DFT results

- TiWMo2Si8 [Pmmm]: r2SCAN meta-GGA average volume per atom 13.5 Å³/atom
- L12 HfPt3 [Pm-3m]: r2SCAN meta-GGA average volume per atom 16.1 Å³/atom [expt.: HfPt3 (P63/mmc): volume = 15.83 Å³/atom (diffraction)]
- Hf4C2SbTe [P-6m2]: HSE06 hybrid DFT D(E) averaged from about 0.2 eV below to about 0.2 eV above EF 0.258 states/eV per atom
- Cd3Hg2S3Te2 [R3m]: HSE06 hybrid DFT heat of formation -0.49 eV atom⁻¹
- InSe (indium monoselenide) [C2/m]: r2SCAN+D3(BJ) highest phonon frequency at q = 0 for the cell used in the calculation 229.4 cm-1
- ScNi5 [Cmmm]: MACE-MPA-0 (machine-learned potential) (remark: without LO-TO splitting) top zone-centre optical mode 256 cm-1
- K3RbAg2Bi2 [Pm]: HSE06 hybrid DFT computed minimum direct band gap 1.406 eV
- SnCu2Br6 [R-3], pressurized to 2 GPa: vdW-DF2 average volume per atom 28.2 Å³/atom
- MnCo2 [Fd-3m]: HSE06 hybrid DFT D(E) averaged from about 0.2 eV below to about 0.2 eV above EF 0.342 states/eV per atom, electron spin polarization in an energy window around EF -33.99 %, C11 -133.1 GPa, C12 229.8 GPa, C44 -115.0 GPa, largest local magnetic moment (spin contribution) 4.109 μ_B
- Al4CO4 (aluminum tetraoxycarbide) [Cmc21], biaxially strained by +0.5% in the (001) plane: r2SCAN+D3(BJ)-ATM lowest q = 0 optical phonon frequency ν_opt (minus sign if imaginary) 158.9 cm-1, ⟨ε∞⟩ 3.145, static refractive index n(0) averaged over directions 1.773 [expt.: unstrained Al4CO4 (orthorhombic): refractive index = 2.01 (at 589 nm, greatest principal value)]
- Hf2TiPt9 [P-3m1]: GGA-PBEsol K0 261 GPa
- Y3CuNi2 [P4/mmm]: BEEF-vdW average volume per atom 20.2 Å³/atom
- GaMg3La4 [R-3m]: HISS computed Eg 0.00 eV
- ZnHgCd2S4 [R3m]: Stillinger-Weber (force field) average volume per atom 23.5 Å³/atom
- Ru5Ni [P-6m2], +3.6% uniaxial strain along [1-100], other dimensions held: HSE06 hybrid DFT computed Eg 0.00 eV
- RbAsCl3F [P1], biaxially strained by -4.5% in the (001) plane: GGA-PBEsol E(ε) − E(0) 5.756 meV atom⁻¹, avg. in-plane stress (+ = tension) -0.742 GPa